Computed values

Crystal; Space group; Case; Method; Remark; Result; experiment
VCuI2H; P2/m; -; GGA-PBEsol; -; "crystal density 5.994 g/cm³; avg. NN distance r_NN 2.356 angstrom; a 3.712 angstrom; lattice constant b 3.711 angstrom; lattice constant c 7.577 angstrom; lattice angle β of the conventional cell 101.4 deg"; -
CuRh2O4; Fd-3m; at 3 GPa; MACE-MPA-0 (machine-learned potential); -; average volume per atom 11.2 Å^3/atom; CuRh2O4 (I41/amd) at ambient pressure: volume 10.76 Å³/atom (295 K, diffraction)
TaSbO5; I4mm; -; LDA; -; average volume per atom 18.3 Å^3/atom; -
ordered Ta0.5Nb0.5N; Fdd2; -; LDA; doubtful: it includes the strain energy of another functional's geometry; ΔH_f -1.53 eV/atom; -
Al3P2As; P3m1; -; GGA-PBEsol; -; "a 3.917 angstrom; lattice constant c 9.595 angstrom; crystal density 2.836 g/cm³; avg. NN distance r_NN 2.382 angstrom; shortest As–X distance (X in the first shell) 2.425 angstrom; maximum distance from As to its first-shell neighbors 2.454 angstrom"; -
Sn2CdSeTe2; P3m1; on the lattice of Sn2GeSeTe2; GGA-PBEsol; -; "single-crystal elastic constant C44 25.59 GPa; VRH Poisson's ratio 0.328; longitudinal sound speed in the polycrystalline material 3.484 km/s; aggregate shear-wave velocity V_S 1.761 km/s; elastic Debye temperature θ_D 193.9 K"; -
Ta2NbMoC4; Cm; -; optB88-vdW; -; mean density of states in a window of roughly ±0.2 eV centred on E_F 0.298 states/eV per atom; -
Be3Zn3S4Se2; Cm; +0.5% uniaxial strain along [001]; GGA-PBE; -; "maximum distance from S to its first-shell neighbors 2.382 angstrom; average transverse strain -0.130 %"; -
wurtzite zinc monosulfide; -; -2.4% uniaxial strain along [11-20]; PBEsol+D3(BJ); -; electron band mass 0.18 m0; unstrained ZnS (P63mc): electron mass 0.28 m_e (experimental value quoted from Madelung's 1992 compilation)
ordered SnS0.5Se0.5; -; nanosheet, +0.8% uniaxial strain in its plane, at right angles to a shortest lattice vector; LAK; -; conduction band minimum below the vacuum level 3.06 eV; -
LiGaC; P63/mmc; -; PBEsol+D3(BJ); doubtful: it includes the strain energy of another functional's geometry; ΔH_f 0.23 eV/atom; -
Sn2BiNbO6; Amm2; -; GGA-PBEsol; -; average volume per atom 16.4 Å^3/atom; -
Ge2N2O; Cmc21; -1% uniaxial strain along [001]; r²SCAN; -; "m_h* (harmonic average over directions) 1.525 m0; E(ε) − E(0) 1.112 meV per atom; applied uniaxial stress (σ > 0 for tension) -2.426 GPa"; -
ordered Mg0.2Zn0.8O; R3m; +0.5% biaxial strain in the (0001) plane; GGA-PBEsol; -; computed E_gap 0.90 eV; Mg0.2Zn0.8O (wurtzite, P63mc): band gap 3.58 eV (film, 300 K, UV-Vis transmittance and reflectance)
ZrGe2SiO8; Imm2; at 4 GPa; LDA; -; m_h* (harmonic average over directions) 1.474 m0; -
mercuric hydride (HgH2); P42/mnm; -; LDA; -; incompressibility 24 GPa; -